| compound | symmetry | system | experiment | functional | volume [Å³ per atom] |
|---|---|---|---|---|---|
| InGaAl2Se6 | No. 8 | -1.2% isotropic strain within the (001) plane | - | LDA | 25.9 |
| SbGaPAs | No. 160 | - | - | PET-MAD-S 1.6 (machine-learned potential) | 28.2 |
| GeSn3C6 | R3m | - | - | rev-vdW-DF2 | 13.1 |
| Au4BN2Cl | P4/mmm | - | - | PBEsol | 15.4 |
| Ge7Sn | No. 156 | - | - | optB88-vdW | 26.1 |
| In2Ga2AlP5 | Cm | +1% biaxial strain in the (010) plane | - | PET-OMat-S (machine-learned potential) | 23.2 |
| CsCl-type LaZn | No. 221 | - | volume 26.37 Å³/atom (diffraction) | LDA | 24.8 |
| Cu2InGaO4 | P-3m1 | - | - | AM05+U | 12.3 |